Computed values

- AlCuPtIr (Pmmm): optB88-vdW (remark: without LO-TO splitting) highest phonon wavenumber at q = 0 (without LO–TO splitting) 293 cm⁻¹
- PbSn<sub>2</sub>Si (P-6m2), ε = -3% along [0001], all other strain components zero: GGA-PBEsol (remark: without LO-TO splitting) highest phonon wavenumber at q = 0 (without LO–TO splitting) 417 cm⁻¹
- InZr3 (I4/mmm): GGA-PBEsol (remark: without LO-TO splitting) highest phonon wavenumber at q = 0 (without LO–TO splitting) 197 cm⁻¹
- BaAuNaSe<sub>2</sub> (P2/c): r²SCAN (remark: without LO-TO splitting) highest phonon wavenumber at q = 0 (without LO–TO splitting) 235 cm⁻¹
- FeNO<sub>2</sub>F<sub>6</sub> (Cmmm), at 6 GPa: HSE06+D3(BJ) (remark: without LO-TO splitting) highest phonon wavenumber at q = 0 (without LO–TO splitting) 2539 cm⁻¹
- BaAuIn (P-6m2): r²SCAN (remark: without LO-TO splitting) highest phonon wavenumber at q = 0 (without LO–TO splitting) 129 cm⁻¹
- RhTi<sub>2</sub> (I4/mmm), (001)-plane biaxial strain: -3.6%: r²SCAN (remark: without LO-TO splitting) highest phonon wavenumber at q = 0 (without LO–TO splitting) 354 cm⁻¹
- cubic BAs (F-43m), -1% uniaxial strain along [001]: GGA-PBEsol (remark: without LO-TO splitting) highest phonon wavenumber at q = 0 (without LO–TO splitting) 697 cm⁻¹ [measured: unstrained BAs (zinc blende, F-43m): highest zone-centre phonon = 698 cm⁻¹ (single crystal, 294 K, Raman spectroscopy)]
- Mg3ZnS2Se2 (R3m): r²SCAN+D3(BJ) (remark: without LO-TO splitting) highest phonon wavenumber at q = 0 (without LO–TO splitting) 394 cm⁻¹
- VNbMg<sub>4</sub>As<sub>6</sub> (Cm): r²SCAN (remark: without LO-TO splitting) highest phonon wavenumber at q = 0 (without LO–TO splitting) 304 cm⁻¹
- VCaO<sub>2</sub> (R-3m): r²SCAN (remark: not the ground state; without LO-TO splitting) highest phonon wavenumber at q = 0 (without LO–TO splitting) 471 cm⁻¹
- trigonal BaSi<sub>2</sub> (P-3m1), uniaxially strained by -2.4% along [0001]: GGA-PBEsol (remark: without LO-TO splitting) highest phonon wavenumber at q = 0 (without LO–TO splitting) 411 cm⁻¹ [measured: BaSi2 (orthorhombic, Pnma): highest zone-centre phonon = 486 cm⁻¹ (film, Raman microscopy)]
- Fe3Ge (Pm-3m), -3% uniaxial strain along [111], other dimensions held: GGA-PBEsol (remark: without LO-TO splitting) highest phonon wavenumber at q = 0 (without LO–TO splitting) 313 cm⁻¹
- RbCl<sub>2</sub>F (P4/mmm), ε = +1% along [100], all other strain components zero: r²SCAN (remark: without LO-TO splitting) highest phonon wavenumber at q = 0 (without LO–TO splitting) 445 cm⁻¹
- Sn<sub>3</sub>Ta<sub>4</sub>Sc<sub>4</sub>Ge (I4mm): GGA-PBEsol (remark: without LO-TO splitting) highest phonon wavenumber at q = 0 (without LO–TO splitting) 257 cm⁻¹
- PdZr (P4/nmm), at the lattice parameters of TaPd: r²SCAN (remark: without LO-TO splitting) highest phonon wavenumber at q = 0 (without LO–TO splitting) 252 cm⁻¹
- α-cristobalite SiO2 (P41212), +0.5% biaxial strain in the (001) plane: GGA-PBEsol (remark: without LO-TO splitting) highest phonon wavenumber at q = 0 (without LO–TO splitting) 1186 cm⁻¹ [measured: unstrained SiO2 (P41212): highest zone-centre phonon = 1196 cm⁻¹ (powder, infrared spectroscopy)]
- InAcSrO<sub>4</sub> (I4mm): r²SCAN (remark: without LO-TO splitting) highest phonon wavenumber at q = 0 (without LO–TO splitting) 687 cm⁻¹
- MgZnTe2 (Pmc21), -2.4% biaxial strain in the (100) plane: GGA-PBEsol (remark: without LO-TO splitting) highest phonon wavenumber at q = 0 (without LO–TO splitting) 268 cm⁻¹
- YP<sub>5</sub> (P2<sub>1</sub>/m), uniaxially strained by +1.6% along [010]: r²SCAN (remark: without LO-TO splitting) highest phonon wavenumber at q = 0 (without LO–TO splitting) 501 cm⁻¹
- Ag<sub>2</sub>Cs<sub>3</sub>I (P4/mmm): SevenNet-l3i5 (machine-learned potential) (remark: without LO-TO splitting) highest phonon wavenumber at q = 0 (without LO–TO splitting) 73 cm⁻¹
- ZrTe<sub>2</sub> (R-3m), (0001)-plane biaxial strain: +1%: rVV10 (remark: without LO-TO splitting) highest phonon wavenumber at q = 0 (without LO–TO splitting) 197 cm⁻¹
- CsRbK2ZnAs2 (R3m): HSE (remark: without LO-TO splitting) highest phonon wavenumber at q = 0 (without LO–TO splitting) 322 cm⁻¹
- RuV<sub>2</sub> (P4/mmm): SevenNet-l3i5 (machine-learned potential) (remark: without LO-TO splitting) highest phonon wavenumber at q = 0 (without LO–TO splitting) 278 cm⁻¹